DFT results

At the r²SCAN level, PtNi (space group R-3m) (+1% biaxial strain in the (11-20) plane, other dimensions held) shows a ⟨d_NN⟩ of 2.650 Å, a shortest center-to-vertex distance in the Ni coordination polyhedron of 2.650 Å and a maximum first-shell Ni–neighbour separation r_max of 2.720 Å.

According to r²SCAN, Mg3PtPd2 (space group P4/mmm) has a volume of 15.6 A^3/atom.

According to GGA-PBEsol, Pb4CdSnS6 (space group P-3m1) has a c33 of 90.74 GPa, a c44 of 39.17 GPa, a Poisson's ratio (Voigt–Reuss–Hill average) of 0.307, a longitudinal sound velocity v_l (polycrystalline) of 3.768 km/s, a polycrystalline transverse sound velocity of 1.989 km/s and an elastic-constant Debye temperature T_D of 228.7 K.

At the r²SCAN level, Ge4S2SeTe (space group P4mm) shows a conduction-band effective mass of 0.22 mₑ.

At the GGA-PBEsol level, TiWGe2Si2 (space group C2) (remark: without LO-TO splitting) shows a highest optical phonon frequency at Γ of 405 cm⁻¹.

At the r²SCAN level, InGaSb2O8 (space group P-1) shows a min. optical phonon freq. at Γ (imag. as negative) of 113.9 cm⁻¹.

At the r²SCAN level, Y2Ir2Cd (space group Immm) shows a calculated density of 10.48 g/cm³, a ⟨d_NN⟩ of 2.730 Å, a lattice parameter a of 4.395 Å, a lattice parameter b of 5.918 Å, a length of lattice vector c of 8.216 Å and an average nearest-neighbor distance at the 4-coordinate Cd site of 2.786 Å.

At the GGA-PBEsol level, Mg2CdZnO4 (space group Cm) (+1% biaxial strain in the (001) plane, other dimensions held) (remark: without LO-TO splitting) shows a highest optical phonon frequency at Γ of 540 cm⁻¹.

According to GGA-PBEsol, ordered AlP0.5Sb0.5 (space group P3m1) ([11-20] axis strained uniaxially by -3%) (remark: without LO-TO splitting) has a highest optical phonon frequency at Γ of 413 cm⁻¹.

When AgSbS2 (miargyrite, monoclinic, Cc) is measured, the band gap is 1.72 eV (powder, diffuse reflectance spectroscopy). According to HSE, AgSbS2 (space group Pnma) has a computed direct band gap of 2.050 eV.

At the WC level, MoRhAg (space group Imm2) shows a density of states within about 0.2 eV of the Fermi energy of 0.687 states/eV per atom and an average band velocity magnitude at E_F of 3.975 10⁵ m/s.

At the rVV10 level, Al2Se2S (space group Cm) (on the lattice of Ga2Se2S) (remark: without LO-TO splitting) shows a highest optical phonon frequency at Γ of 419 cm⁻¹.

According to PBEsol+SOC, In2NAs (space group P-4m2) (-2.4% biaxial strain in the (001) plane, other dimensions held) has a density of states within about 0.2 eV of the Fermi energy of 0.194 states/eV per atom and an average band velocity magnitude at E_F of 2.929 10⁵ m/s.

At the r2SCAN+rVV10 level, TiTaS3Se (space group P3m1) shows a density of states within about 0.2 eV of the Fermi energy of 0.399 states/eV per atom.

According to r²SCAN, B2NP (space group P3m1) (at 4 GPa) has a volume of 8.6 A^3/atom.

According to GGA-PBEsol, Sc3Se2P2 (space group C2/m) has a min. optical phonon freq. at Γ (imag. as negative) of 98.58 cm⁻¹.